* AuNbTi (space group P4/nmm), ε_[100] = +0.8%, uniaxial: r2SCAN (remark: without LO-TO splitting) highest Γ-point phonon frequency 245 cm-1
* BeCaSe2 (space group Cm): PBEsol (remark: without LO-TO splitting) highest Γ-point phonon frequency 609 cm-1
* MgCO3 (space group P321), ε_[0001] = +1%, uniaxial: PBEsol (remark: without LO-TO splitting) highest Γ-point phonon frequency 1454 cm-1; vs experiment: unstrained MgCO3 (R-3c): highest zone-centre phonon = 1446 cm⁻¹ (single crystal, Raman)
* Ag2HgSiSSe3 (space group Cm): PET-MAD-S 1.6 (machine-learned potential) (remark: without LO-TO splitting) highest Γ-point phonon frequency 478 cm-1
* GeBi4Te7 (space group P-3m1), -3% biaxial strain in the (0001) plane: LDA (remark: without LO-TO splitting) highest Γ-point phonon frequency 162 cm-1
* NaO2Cl (space group C2/c): r2SCAN (remark: without LO-TO splitting) highest Γ-point phonon frequency 842 cm-1
* Co2ZrP2 (space group P-3m1), at a pressure of 4.5 GPa: r2SCAN (remark: without LO-TO splitting) highest Γ-point phonon frequency 422 cm-1
* LaRa2PO6 (space group Fm-3m): r2SCAN (remark: without LO-TO splitting) highest Γ-point phonon frequency 730 cm-1
* Mo4NbZr (space group P-3m1), keeping the WNbMo4 lattice: HSE06 (remark: without LO-TO splitting) highest Γ-point phonon frequency 293 cm-1
* PbSn2Si (space group I-42d), ε_[110] = -2%, uniaxial: r2SCAN (remark: without LO-TO splitting) highest Γ-point phonon frequency 330 cm-1
* L12 Ni3Mn (space group Pm-3m), ε_[110] = +1%, uniaxial: MEAM (force field) (remark: without LO-TO splitting) highest Γ-point phonon frequency 318 cm-1
* Ga2SbBi (space group I-42d), keeping the Al2SbBi lattice: MACE-MPA-0 (machine-learned potential) (remark: without LO-TO splitting) highest Γ-point phonon frequency 190 cm-1
* BaSi2 (space group P4332): PBEsol+D3(BJ)-ATM+SOC (remark: without LO-TO splitting) highest Γ-point phonon frequency 394 cm-1; vs experiment: BaSi2 (orthorhombic, Pnma): highest zone-centre phonon = 486 cm⁻¹ (film, Raman microscopy)
* alpha-V2O5 (space group Pmmn): PBEsol (remark: without LO-TO splitting) highest Γ-point phonon frequency 1032 cm-1; vs experiment: highest zone-centre phonon = 996 cm⁻¹ (layered V2O5 (PDF 41-1426), powder, operando Raman spectroscopy)
* WCoF6 (space group R-3), keeping the MnWF6 lattice: PET-OMat-S (machine-learned potential) (remark: without LO-TO splitting) highest Γ-point phonon frequency 609 cm-1
* GaAl4Ni (space group P4/mmm), keeping the NiAl4Si lattice: HSE06 (remark: without LO-TO splitting) highest Γ-point phonon frequency 334 cm-1
* Al2Si2O7 (space group C2/m): r2SCAN+D3(BJ) (remark: without LO-TO splitting) highest Γ-point phonon frequency 1283 cm-1
* Pb3O4 (space group P21/c): r2SCAN+rVV10 (remark: without LO-TO splitting) highest Γ-point phonon frequency 617 cm-1; vs experiment: Pb3O4 (minium, P42/mbc): highest zone-centre phonon = 548 cm⁻¹ (powder, 295 K, micro-Raman)
* Al5N4As (space group I-4m2): r2SCAN (remark: without LO-TO splitting) highest Γ-point phonon frequency 759 cm-1
* PdV8 (space group I4/mmm): MACE-MPA-0 (machine-learned potential) (remark: without LO-TO splitting) highest Γ-point phonon frequency 264 cm-1
* Sn2AuNi2 (space group P3m1): MACE-MPA-0 (machine-learned potential) (remark: without LO-TO splitting) highest Γ-point phonon frequency 215 cm-1
* zinc-blende BP (space group F-43m), -1% biaxial strain in the (110) plane: r2SCAN (remark: without LO-TO splitting) highest Γ-point phonon frequency 841 cm-1; vs experiment: unstrained BP (zinc blende, F-43m): highest zone-centre phonon = 794 cm⁻¹ (300 K, Raman scattering)
* Al2Ti6N (space group Fm-3m): HSE06 (remark: without LO-TO splitting) highest Γ-point phonon frequency 567 cm-1
* CuIrW (space group P4/nmm): PET-OMat-S (machine-learned potential) (remark: without LO-TO splitting) highest Γ-point phonon frequency 228 cm-1